Ti2Ni3 (space group C2/m), on the lattice of Ti2Pt3 | r2SCAN (remark: without LO-TO splitting) | highest phonon wavenumber at q = 0 (without LO–TO splitting): 208 cm^-1
VRh2Pt (space group Ama2, #40) | PET-OMat-S (machine-learned potential) (remark: without LO-TO splitting) | highest phonon wavenumber at q = 0 (without LO–TO splitting): 241 cm^-1
CdHg3Te4 (space group Amm2, #38), strained +3.6% in shear between [001] and [100] | PET-MAD-S 1.6 (machine-learned potential) (remark: without LO-TO splitting) | highest phonon wavenumber at q = 0 (without LO–TO splitting): 141 cm^-1
Ba2ScTaO6 (space group P4/mmm, #123) | r2SCAN (remark: without LO-TO splitting) | highest phonon wavenumber at q = 0 (without LO–TO splitting): 789 cm^-1
Nb3Ru4Cu (space group I4/mmm, #139), (001) plane strained biaxially by -3.6%, remaining dimensions unchanged | r2SCAN (remark: without LO-TO splitting) | highest phonon wavenumber at q = 0 (without LO–TO splitting): 295 cm^-1
ZnTe (zinc telluride) (space group P6422, #181) | bond-order (force field) (remark: doubtful: it relaxed to a cell whose proportions differ from the given one's by over 8%; without LO-TO splitting) | highest phonon wavenumber at q = 0 (without LO–TO splitting): 252 cm^-1; vs lab value: ZnTe (zinc blende, F-43m): highest zone-centre phonon = 177 cm⁻¹ (single crystal, 300 K, off-resonance Raman)
VNbRh6 (space group P4/mmm) | PET-MAD-S 1.6 (machine-learned potential) (remark: without LO-TO splitting) | highest phonon wavenumber at q = 0 (without LO–TO splitting): 241 cm^-1
Na2HgSiS3Se (space group Cm, #8), at the lattice parameters of Ag2HgSiS3Se | r2SCAN (remark: doubtful: a control may not isolate what it is meant to, or may not be quite as described; without LO-TO splitting) | highest phonon wavenumber at q = 0 (without LO–TO splitting): 547 cm^-1
CsRbKSb (space group F-43m) | PBEsol (remark: without LO-TO splitting) | highest phonon wavenumber at q = 0 (without LO–TO splitting): 100 cm^-1
high-pressure clinoenstatite (MgSiO3) (space group C2/c), -2.25% biaxial strain in the (001) plane, other dimensions held | PBEsol (remark: without LO-TO splitting) | highest phonon wavenumber at q = 0 (without LO–TO splitting): 1078 cm^-1; vs lab value: unstrained MgSiO3 (R-3): highest zone-centre phonon = 802 cm⁻¹ (powder, 293 K, Raman spectroscopy)
LiB (space group P63/mmc), on the lattice of IrB | PBEsol+SOC (remark: without LO-TO splitting) | highest phonon wavenumber at q = 0 (without LO–TO splitting): 595 cm^-1
NbRhIr2 (space group P4/mmm), on the lattice of NbRhCo2 | SevenNet-l3i5 (machine-learned potential) (remark: without LO-TO splitting) | highest phonon wavenumber at q = 0 (without LO–TO splitting): 282 cm^-1